Within r²SCAN+rVV10, cubic antiperovskite Ca₃AuN is found to have a cell volume per atom of 21.9 A^3/atom. As measured, Ca3AuN (Pm-3m) has a volume of 22.42 Å³/atom (diffraction). Within DFT-r2SCAN, Bi₂WO₆ (bismuth tungsten oxide) (#41) is found to have a cell volume per atom of 13.9 A^3/atom. As measured, Bi2WO6 (Pca21) has a volume of 13.55 Å³/atom (diffraction). Within r²SCAN+rVV10, BeCN2 (Pmc21) is found to have a cell volume per atom of 9.9 A^3/atom. B1 P1 Se4 (#82) was studied in r²SCAN+rVV10, where its cell volume per atom equals 22.5 A^3/atom. Ge1 Mo4 Ru2 Se8 (#2) was studied in r²SCAN+rVV10, where its cell volume per atom equals 19.9 A^3/atom. intermetallic Tb₂ThNi₂ (#12) was studied in DFT-r2SCAN, where its cell volume per atom equals 23.3 A^3/atom. Within DFT-r2SCAN, TbNi₂Ge₂ (terbium nickel germanide) (#139) is found to have a cell volume per atom of 15.9 A^3/atom. Cs2 O3 Te1 (#150) was studied in DFT-r2SCAN, where its cell volume per atom equals 26.6 A^3/atom. Within r²SCAN+rVV10, sulvanite-type Cu3TaSe4 (P-43m) is found to have a cell volume per atom of 22.1 A^3/atom. zincblende AlAs was studied in HSE06+D3, where its cell volume per atom equals 22.1 A^3/atom. When it is measured, the volume is 22.67 Å³/atom (diffraction). Within DFT-r2SCAN, B1 Ca1 O5 P1 (#152) is found to have a cell volume per atom of 10.6 A^3/atom. When B1 Ca1 O5 P1 (P3121) is measured, the volume is 10.65 Å³/atom (diffraction). intermetallic Ba₂Pd₂Cd (#71) was studied in DFT-r2SCAN, where its cell volume per atom equals 28.1 A^3/atom.